Relaxed structures from a DFT study of interstitial Pd in Ga2O3 (R-3c)

They can include metastable forms and reference structures, such as a clean host or a free molecule. Learned potentials proposed many of the starting structures, and made any amorphous part.

A periodic cell (Ga76O114Pd, charge +3, atomic moments summing to 1 μB), relaxed in r2SCAN:
191
Lattice="7.4783 10.0743 4.4812 12.4638 -1.4392 -4.4812 -4.9855 11.5135 -4.4812" pbc="T T T"
O 5.763 10.211 -7.856
O 8.496 11.516 -7.853
O 8.245 8.505 -7.843
Ga 7.484 10.063 -7.011
Pd 9.952 14.404 -6.596
Ga 7.492 7.199 -6.423
Ga 9.97 11.448 -6.431
Ga 4.988 11.501 -6.426
O 9.234 4.436 -5.589
O 6.509 5.752 -5.598
O 11.479 5.767 -5.603
O 4.251 7.078 -5.601
O 9.222 7.055 -5.601
O 1.745 8.777 -5.581
O 6.728 8.762 -5.602
O 11.708 8.768 -5.607
O 4.009 10.073 -5.606
O 8.988 10.051 -5.604
O 1.744 11.387 -5.608
O 6.729 11.381 -5.614
O 11.704 11.409 -5.633
O 4.243 13.085 -5.605
O 6.522 14.38 -5.62
O 9.241 12.975 -5.451
O 11.547 14.473 -5.44
O 9.041 15.8 -5.34
Ga 7.491 4.31 -4.783
Ga 12.39 4.339 -4.788
Ga 0.003 8.643 -4.781
Ga 4.997 8.644 -4.778
Ga 9.973 8.618 -4.772
Ga 2.522 12.935 -4.788
Ga 7.43 12.935 -4.733
Ga 12.488 12.919 -4.74
Ga 9.972 17.342 -4.726
Ga 12.39 1.359 -4.17
Ga 5.011 5.769 -4.212
Ga 9.956 5.759 -4.18
Ga -2.486 10.04 -4.185
Ga 2.499 10.085 -4.194
Ga 7.477 10.061 -4.185
Ga 12.464 10.053 -4.187
Ga 4.971 14.4 -4.183
Ga 12.484 18.715 -4.185
Ga 9.955 14.423 -3.942
O 3.231 5.696 -3.459
O -1.675 14.255 -3.483
O 8.469 -0.005 -3.366
O 10.701 1.304 -3.355
O 13.288 2.906 -3.376
O 8.228 3.007 -3.361
O 10.976 4.301 -3.359
O 8.226 5.621 -3.364
O 13.217 5.581 -3.355
O 10.729 7.316 -3.363
O -1.499 8.618 -3.36
O 8.465 8.632 -3.36
O 13.447 8.611 -3.376
O 3.489 8.658 -3.357
O 0.768 9.924 -3.353
O 5.746 9.941 -3.359
O 10.727 9.937 -3.375
O -1.725 11.634 -3.373
O 3.254 11.644 -3.365
O 8.215 11.63 -3.356
O 13.219 11.628 -3.368
O 1.007 12.915 -3.362
O 5.947 12.955 -3.361
O 3.231 14.268 -3.375
O 13.236 14.254 -3.357
O 5.734 15.968 -3.377
O 15.713 15.958 -3.358
O 13.458 17.274 -3.369
O 10.744 18.595 -3.36
O 5.937 4.323 -3.333
O 0.768 7.288 -3.333
O 5.739 7.322 -3.342
O 10.958 12.948 -3.323
O 8.2 14.252 -3.304
O 10.739 15.997 -3.299
O 8.444 17.328 -3.303
Ga 5.021 2.826 -2.584
Ga 2.516 7.247 -2.567
Ga 9.958 11.485 -2.552
Ga 9.962 2.875 -2.528
Ga -2.499 7.187 -2.539
Ga 7.484 7.203 -2.541
Ga 12.456 7.2 -2.526
Ga 0.013 11.492 -2.533
Ga 4.977 11.502 -2.539
Ga 14.964 11.507 -2.544
Ga 2.494 15.832 -2.531
Ga 12.502 15.839 -2.541
Ga 7.454 15.866 -2.542
Ga 9.976 20.159 -2.538
Ga 2.496 4.323 -2.393
Ga 5.001 -0.02 -1.967
Ga 7.494 4.317 -1.964
Ga -0.007 8.636 -1.958
Ga 12.411 4.37 -1.892
Ga 4.988 8.638 -1.946
Ga 9.97 8.627 -1.944
Ga 14.95 8.644 -1.946
Ga 2.501 12.949 -1.946
Ga 7.44 12.948 -1.929
Ga 12.483 12.928 -1.937
Ga 17.447 12.945 -1.949
Ga 0.055 17.299 -1.926
Ga 4.976 17.273 -1.942
Ga 9.984 17.302 -1.921
O 4.263 1.583 -1.161
O 9.201 12.798 -1.158
O 11.731 14.524 -1.152
O 8.975 15.847 -1.152
O 1.654 2.932 -1.131
O 6.485 2.889 -1.126
O -0.727 4.156 -1.106
O 9.226 4.188 -1.127
O 4.101 4.282 -1.115
O 1.73 5.709 -1.084
O 6.747 5.88 -1.127
O 11.678 5.926 -1.119
O 16.669 5.873 -1.138
O 3.97 7.178 -1.104
O 8.98 7.199 -1.12
O 13.967 7.211 -1.126
O 1.734 8.465 -1.117
O 6.708 8.493 -1.107
O 11.704 8.512 -1.123
O 16.693 8.494 -1.124
O 4.221 10.194 -1.12
O 9.204 10.197 -1.122
O 14.204 10.209 -1.134
O 1.504 11.513 -1.123
O 6.487 11.507 -1.111
O 11.48 11.497 -1.134
O 16.479 11.506 -1.124
O 4.228 12.818 -1.125
O 14.21 12.821 -1.117
O 1.73 14.521 -1.136
O 6.699 14.531 -1.124
O 4.002 15.83 -1.124
O 1.758 17.143 -1.122
O 6.713 17.146 -1.105
O 4.231 18.841 -1.119
O 6.501 20.156 -1.117
Ga 9.967 14.387 -0.527
Ga 2.54 1.35 -0.333
Ga 5.056 5.799 -0.323
Ga 9.954 5.769 -0.286
Ga 2.49 10.088 -0.302
Ga 7.467 10.067 -0.3
Ga 12.471 10.07 -0.311
Ga 17.433 10.056 -0.303
Ga 4.971 14.39 -0.299
Ga 2.507 18.713 -0.285
Ga 2.509 4.269 0.015
Ga 5.097 2.825 0.291
Ga 7.49 7.208 0.299
Ga 12.452 7.214 0.305
Ga 2.472 7.281 0.312
Ga 4.973 11.51 0.287
Ga 9.969 11.482 0.264
Ga 14.976 11.503 0.28
Ga 2.502 15.829 0.297
Ga 7.451 15.841 0.27
O 10.791 13.071 1.01
O 8.417 14.343 1.016
O 5.703 4.46 1.111
O 3.363 5.731 1.123
O 8.446 5.76 1.121
O 5.713 7.055 1.114
O 10.717 7.065 1.126
O 3.258 8.783 1.127
O 8.233 8.774 1.119
O 13.226 8.77 1.117
O 5.971 10.083 1.123
O 10.954 10.074 1.121
O 3.244 11.378 1.114
O 8.255 11.402 1.141
O 13.244 11.362 1.096
O 5.723 13.077 1.12
O 3.472 14.388 1.12
O 5.744 15.69 1.139
Ga 9.976 8.632 1.94
Ga 7.436 12.943 1.918
Ga 4.99 8.651 1.954
Ga 7.477 10.063 2.521
O 9.209 9.926 3.35
O 6.495 8.624 3.353
O 6.749 11.649 3.363

A periodic cell (Ga32O48Pd, charge +3, net moment 1 μB), relaxed in HSE06:
81
Lattice="-4.9855 -8.6352 0 -9.971 0 0 -4.9855 -2.8784 -8.9624" pbc="T T T"
Ga -9.972 -8.664 -8.683
Ga -12.471 -4.31 -8.68
Ga -7.451 -4.306 -8.691
Ga -14.948 -8.619 -8.433
O -9.146 -7.074 -7.961
O -9.231 -4.371 -7.951
O -11.497 -5.802 -7.931
O -13.938 -10.055 -7.799
O -8.982 -10.075 -7.835
O -16.695 -8.793 -7.795
O -11.675 -8.738 -7.801
O -14.198 -7.038 -7.792
O -6.496 -5.741 -7.837
O -14.183 -4.453 -7.842
O -11.698 -2.784 -7.799
O -6.726 -2.743 -7.843
Ga -12.472 -7.19 -7.016
Ga -7.445 -7.204 -7.044
Ga -4.979 -2.884 -7.043
Ga -9.949 -2.84 -7.041
Ga -9.92 -5.751 -6.877
Ga -17.456 -10.077 -6.409
Ga -12.451 -10.078 -6.414
Ga -14.934 -5.752 -6.416
O -8.203 -5.808 -5.708
O -15.702 -10.231 -5.602
O -10.736 -10.236 -5.6
O -13.19 -8.495 -5.584
O -8.227 -8.48 -5.587
O -15.926 -7.201 -5.605
O -10.825 -7.175 -5.597
O -13.184 -5.909 -5.568
O -10.769 -4.309 -5.581
O -5.692 -4.185 -5.613
O -13.458 -2.852 -5.591
O -8.487 -2.893 -5.592
Ga -9.95 -8.732 -4.794
Ga -14.947 -8.641 -4.779
Ga -12.561 -4.286 -4.767
Ga -7.394 -4.269 -4.832
Pd -9.97 -5.758 -4.481
Ga -7.379 -7.231 -4.195
Ga -4.994 -2.875 -4.182
Ga -9.991 -2.784 -4.167
Ga -12.547 -7.248 -4.13
O -6.482 -8.664 -3.37
O -11.454 -8.623 -3.37
O -9.171 -7.207 -3.38
O -6.757 -5.607 -3.393
O -9.115 -4.341 -3.365
O -4.015 -4.315 -3.356
O -11.713 -3.037 -3.374
O -6.75 -3.021 -3.377
O -9.204 -1.281 -3.362
O -4.238 -1.285 -3.359
O -14.248 -7.331 -3.349
O -11.737 -5.709 -3.253
Ga -2.484 -1.439 -2.552
Ga -5.006 -5.765 -2.545
Ga -7.49 -1.439 -2.547
Ga -10.02 -5.766 -2.084
Ga -9.992 -8.676 -1.92
Ga -14.961 -8.633 -1.919
Ga -12.496 -4.312 -1.918
Ga -7.469 -4.327 -1.945
O -8.242 -8.732 -1.162
O -5.743 -4.479 -1.169
O -8.265 -2.778 -1.16
O -3.246 -2.724 -1.166
O -6.003 -1.461 -1.162
O -13.214 -8.774 -1.119
O -5.758 -7.064 -1.12
O -13.445 -5.776 -1.124
O -10.959 -1.441 -1.127
O -10.709 -7.145 -1.01
O -8.443 -5.714 -1.03
O -10.795 -4.443 -1.001
Ga -4.993 -2.898 -0.529
Ga -12.489 -7.211 -0.27
Ga -7.469 -7.207 -0.282
Ga -9.968 -2.852 -0.278

A periodic cell (Ga32O48Pd, charge +2, net moment 2 μB), relaxed in HSE06:
81
Lattice="-4.9855 -8.6352 0 -9.971 0 0 -4.9855 -2.8784 -8.9624" pbc="T T T"
Ga -9.987 -8.657 -8.683
Ga -12.49 -4.304 -8.683
Ga -7.47 -4.312 -8.682
Ga -14.967 -8.634 -8.447
O -9.175 -7.069 -7.94
O -11.523 -5.801 -7.939
O -9.248 -4.397 -7.938
O -13.971 -10.08 -7.794
O -9.004 -10.068 -7.834
O -16.716 -8.775 -7.793
O -11.706 -8.767 -7.831
O -14.214 -7.048 -7.792
O -6.511 -5.746 -7.832
O -14.202 -4.448 -7.833
O -11.729 -2.756 -7.831
O -6.739 -2.754 -7.834
Ga -12.478 -7.213 -7.017
Ga -7.474 -7.193 -7.018
Ga -9.994 -2.866 -7.018
Ga -4.997 -2.879 -7.032
Ga -9.98 -5.755 -6.838
Ga -17.472 -10.066 -6.411
Ga -12.478 -10.09 -6.411
Ga -14.954 -5.754 -6.41
O -10.921 -7.256 -5.668
O -8.217 -5.823 -5.672
O -10.812 -4.198 -5.669
O -15.725 -10.207 -5.593
O -10.756 -10.24 -5.601
O -13.232 -8.511 -5.593
O -8.251 -8.48 -5.581
O -15.948 -7.196 -5.592
O -13.203 -5.9 -5.58
O -5.717 -4.191 -5.6
O -8.493 -2.897 -5.58
O -13.476 -2.848 -5.6
Ga -9.98 -8.72 -4.793
Ga -14.968 -8.637 -4.774
Ga -12.548 -4.28 -4.793
Ga -7.42 -4.276 -4.793
Pd -9.982 -5.758 -4.478
Ga -12.545 -7.241 -4.163
Ga -7.417 -7.237 -4.163
Ga -4.997 -2.88 -4.182
Ga -9.985 -2.796 -4.163
O -6.489 -8.669 -3.357
O -11.472 -8.62 -3.377
O -14.248 -7.326 -3.357
O -6.762 -5.616 -3.376
O -4.017 -4.32 -3.365
O -11.714 -3.036 -3.375
O -6.733 -3.005 -3.363
O -9.209 -1.277 -3.355
O -4.24 -1.31 -3.363
O -9.153 -7.319 -3.288
O -11.749 -5.693 -3.285
O -9.044 -4.26 -3.288
Ga -5.011 -5.763 -2.547
Ga -2.493 -1.45 -2.545
Ga -7.487 -1.426 -2.546
Ga -9.985 -5.761 -2.118
Ga -9.971 -8.651 -1.938
Ga -14.968 -8.637 -1.924
Ga -12.492 -4.324 -1.938
Ga -7.487 -4.304 -1.94
O -5.751 -4.468 -1.165
O -3.249 -2.741 -1.163
O -5.994 -1.437 -1.162
O -13.226 -8.762 -1.123
O -8.236 -8.76 -1.126
O -5.763 -7.069 -1.123
O -13.454 -5.771 -1.124
O -8.259 -2.749 -1.125
O -10.961 -1.449 -1.122
O -10.718 -7.12 -1.019
O -8.442 -5.716 -1.018
O -10.79 -4.447 -1.016
Ga -4.999 -2.883 -0.508
Ga -12.495 -7.204 -0.274
Ga -7.475 -7.212 -0.274
Ga -9.978 -2.86 -0.273

A periodic cell (Ga32O48Pd, charge +1, net moment 1 μB), relaxed in HSE06:
81
Lattice="-4.9855 -8.6352 0 -9.971 0 0 -4.9855 -2.8784 -8.9624" pbc="T T T"
Ga -9.993 -8.663 -8.673
Ga -12.474 -4.309 -8.671
Ga -7.466 -4.309 -8.684
Ga -14.945 -8.624 -8.487
O -9.172 -7.074 -7.938
O -11.482 -5.783 -7.902
O -6.462 -5.744 -7.885
O -9.236 -4.393 -7.924
O -13.971 -10.08 -7.804
O -9.004 -10.076 -7.823
O -16.697 -8.777 -7.811
O -11.714 -8.77 -7.843
O -14.18 -7.05 -7.798
O -14.183 -4.444 -7.83
O -6.73 -2.754 -7.836
O -11.727 -2.749 -7.835
Ga -7.432 -7.188 -7.055
Ga -12.449 -7.205 -6.995
Ga -9.995 -2.865 -7.009
Ga -4.99 -2.886 -7.02
Ga -9.9 -5.758 -6.779
Ga -17.469 -10.073 -6.404
Ga -12.472 -10.085 -6.413
Ga -14.934 -5.756 -6.413
O -8.058 -5.841 -5.793
O -10.949 -7.281 -5.661
O -15.721 -10.196 -5.598
O -10.748 -10.231 -5.6
O -13.225 -8.517 -5.583
O -8.245 -8.49 -5.601
O -15.9 -7.215 -5.609
O -13.197 -5.894 -5.565
O -5.707 -4.188 -5.611
O -10.814 -4.144 -5.641
O -13.465 -2.856 -5.585
O -8.481 -2.895 -5.595
Ga -9.972 -8.699 -4.783
Ga -14.956 -8.641 -4.772
Ga -7.429 -4.298 -4.818
Ga -12.534 -4.289 -4.741
Pd -9.979 -5.758 -4.477
Ga -7.43 -7.228 -4.216
Ga -5.009 -2.875 -4.184
Ga -9.993 -2.817 -4.173
Ga -12.535 -7.219 -4.139
O -6.5 -8.661 -3.372
O -11.484 -8.622 -3.362
O -6.769 -5.623 -3.392
O -11.72 -3.026 -3.356
O -6.74 -2.999 -3.373
O -9.216 -1.286 -3.356
O -4.244 -1.321 -3.358
O -9.15 -7.375 -3.315
O -14.257 -7.328 -3.345
O -4.065 -4.302 -3.348
O -9.016 -4.233 -3.293
O -11.906 -5.675 -3.165
Ga -2.496 -1.443 -2.552
Ga -5.031 -5.76 -2.544
Ga -7.493 -1.432 -2.543
Ga -10.068 -5.758 -2.178
Ga -7.517 -4.312 -1.961
Ga -9.97 -8.652 -1.947
Ga -14.975 -8.631 -1.936
Ga -12.534 -4.328 -1.903
O -5.786 -4.466 -1.159
O -5.994 -1.437 -1.152
O -13.235 -8.763 -1.12
O -8.239 -8.767 -1.121
O -5.782 -7.072 -1.127
O -13.503 -5.772 -1.072
O -8.485 -5.734 -1.054
O -8.251 -2.746 -1.113
O -3.269 -2.74 -1.146
O -10.961 -1.44 -1.133
O -10.73 -7.124 -1.033
O -10.793 -4.443 -1.019
Ga -5.02 -2.893 -0.47
Ga -12.499 -7.207 -0.272
Ga -7.492 -7.208 -0.286
Ga -9.972 -2.854 -0.284

A periodic cell (Ga32O48Pd, charge -1, net moment 1 μB), relaxed in HSE06:
81
Lattice="-4.9855 -8.6352 0 -9.971 0 0 -4.9855 -2.8784 -8.9624" pbc="T T T"
Ga -14.962 -8.638 -8.66
Ga -12.437 -4.321 -8.671
Ga -9.969 -8.622 -8.563
Ga -7.445 -4.296 -8.607
O -6.507 -5.876 -7.992
O -6.763 -2.621 -7.953
O -14.17 -7.063 -7.869
O -14.175 -4.437 -7.909
O -14.008 -10.051 -7.829
O -8.983 -10.068 -7.795
O -16.691 -8.774 -7.832
O -11.713 -8.713 -7.821
O -9.208 -7.054 -7.811
O -11.459 -5.74 -7.835
O -9.187 -4.42 -7.802
O -11.714 -2.752 -7.827
Ga -12.45 -7.167 -6.992
Ga -7.479 -7.212 -6.999
Ga -5.011 -2.862 -7.043
Ga -9.986 -2.848 -7.014
Ga -14.956 -5.778 -6.656
Ga -12.469 -10.032 -6.462
Ga -17.467 -10.081 -6.386
Ga -9.988 -5.742 -6.408
O -6.128 -4.143 -6.231
O -15.739 -10.193 -5.589
O -10.746 -10.188 -5.588
O -13.228 -8.494 -5.594
O -8.256 -8.514 -5.579
O -15.955 -7.251 -5.636
O -10.944 -7.194 -5.599
O -13.165 -5.887 -5.616
O -8.269 -5.914 -5.587
O -10.732 -4.173 -5.591
O -13.469 -2.887 -5.584
O -8.519 -2.786 -5.615
Ga -7.59 -4.236 -4.915
Ga -14.958 -8.631 -4.77
Ga -9.993 -8.619 -4.771
Ga -12.457 -4.3 -4.731
Pd -5.432 -5.104 -4.465
Ga -12.457 -7.182 -4.176
Ga -9.982 -2.844 -4.173
Ga -7.514 -7.209 -4.147
Ga -4.965 -2.781 -4.092
O -11.483 -8.63 -3.354
O -6.485 -8.637 -3.351
O -9.257 -7.324 -3.355
O -11.679 -5.633 -3.359
O -8.984 -4.306 -3.401
O -14.154 -7.366 -3.308
O -6.746 -2.96 -3.32
O -11.647 -2.95 -3.326
O -9.213 -1.3 -3.347
O -4.21 -1.255 -3.333
O -3.805 -4.185 -3.207
O -6.875 -5.881 -2.978
Ga -9.957 -5.744 -2.551
Ga -7.482 -1.414 -2.526
Ga -2.478 -1.418 -2.501
Ga -4.926 -5.829 -2.305
Ga -7.458 -4.329 -1.965
Ga -14.936 -8.645 -1.939
Ga -9.973 -8.612 -1.928
Ga -12.426 -4.286 -1.879
O -10.696 -4.453 -1.154
O -13.197 -8.768 -1.105
O -8.235 -8.737 -1.14
O -10.741 -7.069 -1.107
O -8.504 -5.73 -1.059
O -5.723 -4.438 -1.063
O -8.217 -2.762 -1.13
O -3.227 -2.698 -1.073
O -10.937 -1.415 -1.106
O -5.939 -1.426 -1.091
O -5.659 -7.104 -1.008
O -13.402 -5.744 -1.034
Ga -9.952 -2.874 -0.391
Ga -12.447 -7.208 -0.26
Ga -7.479 -7.17 -0.347
Ga -4.956 -2.862 -0.277

A periodic cell (Ga32O48Pd, charge +3, net moment 1 μB), relaxed in DD-RSH-CAM with forces of up to 0.10 eV/Å left:
81
Lattice="-4.9855 -8.6352 0 -9.971 0 0 -4.9855 -2.8784 -8.9624" pbc="T T T"
Ga -9.972 -8.664 -8.687
Ga -12.471 -4.309 -8.683
Ga -7.451 -4.306 -8.695
Ga -14.948 -8.618 -8.436
O -9.15 -7.073 -7.956
O -11.494 -5.799 -7.926
O -9.229 -4.376 -7.944
O -13.938 -10.053 -7.798
O -8.98 -10.076 -7.836
O -16.693 -8.791 -7.793
O -11.677 -8.736 -7.803
O -14.199 -7.04 -7.789
O -6.496 -5.744 -7.839
O -14.184 -4.453 -7.843
O -11.694 -2.782 -7.802
O -6.726 -2.742 -7.844
Ga -12.473 -7.187 -7.012
Ga -7.447 -7.204 -7.038
Ga -4.979 -2.883 -7.038
Ga -9.945 -2.839 -7.038
Ga -9.92 -5.751 -6.878
Ga -17.455 -10.079 -6.415
Ga -12.45 -10.076 -6.42
Ga -14.936 -5.752 -6.422
O -8.21 -5.809 -5.704
O -15.701 -10.233 -5.601
O -10.735 -10.233 -5.6
O -13.19 -8.493 -5.582
O -8.227 -8.483 -5.585
O -15.927 -7.201 -5.602
O -10.82 -7.166 -5.591
O -13.186 -5.908 -5.567
O -10.764 -4.319 -5.576
O -5.694 -4.185 -5.614
O -13.457 -2.854 -5.592
O -8.484 -2.892 -5.592
Ga -9.95 -8.73 -4.79
Ga -14.947 -8.642 -4.771
Ga -12.56 -4.286 -4.763
Ga -7.393 -4.27 -4.829
Pd -9.97 -5.758 -4.481
Ga -7.38 -7.23 -4.199
Ga -4.994 -2.875 -4.19
Ga -9.991 -2.786 -4.171
Ga -12.547 -7.246 -4.132
O -6.484 -8.662 -3.369
O -11.456 -8.624 -3.37
O -9.176 -7.198 -3.386
O -6.755 -5.609 -3.394
O -9.12 -4.35 -3.371
O -4.013 -4.315 -3.359
O -11.714 -3.033 -3.376
O -6.751 -3.023 -3.379
O -9.206 -1.283 -3.361
O -4.24 -1.283 -3.361
O -14.247 -7.331 -3.347
O -11.73 -5.707 -3.257
Ga -5.004 -5.764 -2.54
Ga -7.491 -1.441 -2.542
Ga -2.486 -1.438 -2.547
Ga -10.02 -5.765 -2.083
Ga -9.995 -8.677 -1.923
Ga -14.962 -8.633 -1.923
Ga -12.494 -4.313 -1.924
Ga -7.467 -4.329 -1.95
O -8.246 -8.734 -1.159
O -5.741 -4.477 -1.172
O -8.263 -2.781 -1.158
O -3.247 -2.726 -1.169
O -6.002 -1.464 -1.164
O -13.215 -8.775 -1.117
O -5.757 -7.063 -1.119
O -13.444 -5.773 -1.123
O -10.96 -1.44 -1.125
O -10.712 -7.141 -1.017
O -8.446 -5.718 -1.035
O -10.79 -4.444 -1.006
Ga -4.992 -2.898 -0.525
Ga -12.489 -7.21 -0.266
Ga -7.469 -7.207 -0.278
Ga -9.969 -2.853 -0.274

A periodic cell (Ga32O48Pd, charge +2, net moment 2 μB), relaxed in DD-RSH-CAM:
81
Lattice="-4.9855 -8.6352 0 -9.971 0 0 -4.9855 -2.8784 -8.9624" pbc="T T T"
Ga -9.987 -8.656 -8.688
Ga -12.49 -4.304 -8.687
Ga -7.47 -4.312 -8.687
Ga -14.967 -8.633 -8.449
O -9.179 -7.068 -7.937
O -11.519 -5.797 -7.936
O -9.246 -4.401 -7.934
O -13.972 -10.079 -7.792
O -9.003 -10.068 -7.836
O -16.714 -8.774 -7.79
O -11.707 -8.765 -7.832
O -14.214 -7.05 -7.789
O -6.511 -5.747 -7.833
O -14.204 -4.448 -7.835
O -11.727 -2.755 -7.832
O -6.739 -2.753 -7.835
Ga -12.477 -7.211 -7.011
Ga -7.475 -7.192 -7.012
Ga -9.993 -2.867 -7.011
Ga -4.997 -2.879 -7.029
Ga -9.98 -5.755 -6.843
Ga -17.471 -10.067 -6.415
Ga -12.478 -10.089 -6.415
Ga -14.955 -5.754 -6.415
O -10.92 -7.249 -5.664
O -8.224 -5.825 -5.669
O -10.807 -4.203 -5.666
O -15.724 -10.208 -5.591
O -10.755 -10.239 -5.602
O -13.231 -8.509 -5.591
O -8.251 -8.483 -5.58
O -15.95 -7.197 -5.589
O -13.206 -5.899 -5.579
O -5.718 -4.191 -5.601
O -8.491 -2.896 -5.579
O -13.475 -2.849 -5.601
Ga -9.982 -8.72 -4.791
Ga -14.968 -8.637 -4.768
Ga -12.548 -4.278 -4.791
Ga -7.419 -4.277 -4.791
Pd -9.982 -5.758 -4.478
Ga -12.546 -7.239 -4.166
Ga -7.418 -7.239 -4.165
Ga -4.998 -2.879 -4.189
Ga -9.983 -2.796 -4.165
O -6.49 -8.668 -3.356
O -11.474 -8.62 -3.378
O -14.247 -7.326 -3.355
O -6.76 -5.617 -3.378
O -4.015 -4.32 -3.367
O -11.714 -3.033 -3.376
O -6.734 -3.007 -3.366
O -9.21 -1.277 -3.354
O -4.241 -1.309 -3.365
O -9.158 -7.314 -3.291
O -11.742 -5.691 -3.288
O -9.045 -4.267 -3.292
Ga -5.01 -5.762 -2.542
Ga -7.487 -1.428 -2.541
Ga -2.495 -1.45 -2.541
Ga -9.985 -5.761 -2.113
Ga -14.968 -8.638 -1.928
Ga -9.972 -8.65 -1.945
Ga -12.49 -4.324 -1.944
Ga -7.488 -4.305 -1.946
O -5.751 -4.467 -1.168
O -3.251 -2.743 -1.167
O -5.993 -1.438 -1.165
O -13.226 -8.764 -1.121
O -8.238 -8.761 -1.125
O -5.762 -7.068 -1.122
O -13.454 -5.769 -1.123
O -8.257 -2.751 -1.124
O -10.962 -1.448 -1.12
O -10.719 -7.115 -1.023
O -8.446 -5.719 -1.021
O -10.786 -4.448 -1.02
Ga -4.999 -2.883 -0.507
Ga -12.495 -7.204 -0.269
Ga -7.475 -7.212 -0.269
Ga -9.978 -2.86 -0.268

A periodic cell (Ga32O48Pd, charge +1, net moment 1 μB), relaxed in DD-RSH-CAM with forces of up to 0.10 eV/Å left:
81
Lattice="-4.9855 -8.6352 0 -9.971 0 0 -4.9855 -2.8784 -8.9624" pbc="T T T"
Ga -9.992 -8.662 -8.679
Ga -12.474 -4.308 -8.675
Ga -7.467 -4.31 -8.688
Ga -14.946 -8.624 -8.491
O -9.177 -7.072 -7.933
O -11.479 -5.781 -7.901
O -6.463 -5.746 -7.884
O -9.235 -4.398 -7.917
O -13.972 -10.079 -7.803
O -9.003 -10.076 -7.825
O -16.697 -8.773 -7.809
O -11.714 -8.77 -7.844
O -14.181 -7.052 -7.795
O -14.185 -4.444 -7.83
O -6.731 -2.753 -7.837
O -11.725 -2.747 -7.837
Ga -12.448 -7.205 -6.99
Ga -7.434 -7.186 -7.045
Ga -9.995 -2.865 -7.003
Ga -4.99 -2.885 -7.017
Ga -9.904 -5.758 -6.78
Ga -17.468 -10.073 -6.409
Ga -12.472 -10.084 -6.417
Ga -14.935 -5.757 -6.417
O -8.066 -5.845 -5.785
O -10.952 -7.279 -5.66
O -15.72 -10.197 -5.597
O -10.748 -10.23 -5.6
O -13.227 -8.517 -5.582
O -8.244 -8.493 -5.597
O -15.902 -7.214 -5.605
O -13.199 -5.893 -5.564
O -5.707 -4.188 -5.613
O -10.811 -4.143 -5.64
O -13.467 -2.855 -5.587
O -8.479 -2.894 -5.595
Ga -9.974 -8.699 -4.78
Ga -14.956 -8.642 -4.766
Ga -7.426 -4.299 -4.815
Ga -12.535 -4.285 -4.742
Pd -9.98 -5.758 -4.477
Ga -7.43 -7.232 -4.214
Ga -5.009 -2.874 -4.19
Ga -9.991 -2.817 -4.176
Ga -12.538 -7.218 -4.142
O -6.498 -8.662 -3.369
O -11.486 -8.622 -3.362
O -6.767 -5.624 -3.392
O -4.063 -4.302 -3.351
O -11.721 -3.023 -3.359
O -6.738 -3 -3.375
O -9.217 -1.286 -3.356
O -4.245 -1.32 -3.359
O -9.153 -7.376 -3.316
O -14.258 -7.329 -3.344
O -9.013 -4.236 -3.295
O -11.899 -5.671 -3.173
Ga -5.031 -5.759 -2.54
Ga -7.493 -1.433 -2.539
Ga -2.497 -1.443 -2.547
Ga -10.064 -5.758 -2.176
Ga -9.97 -8.651 -1.953
Ga -7.518 -4.311 -1.967
Ga -14.974 -8.632 -1.94
Ga -12.532 -4.33 -1.912
O -5.785 -4.465 -1.162
O -5.993 -1.438 -1.153
O -13.234 -8.763 -1.119
O -8.241 -8.769 -1.119
O -5.78 -7.072 -1.126
O -13.502 -5.77 -1.073
O -8.487 -5.736 -1.055
O -8.251 -2.746 -1.113
O -3.269 -2.743 -1.148
O -10.962 -1.44 -1.131
O -10.731 -7.119 -1.04
O -10.789 -4.445 -1.024
Ga -5.02 -2.893 -0.467
Ga -12.498 -7.207 -0.268
Ga -7.491 -7.208 -0.281
Ga -9.974 -2.854 -0.278
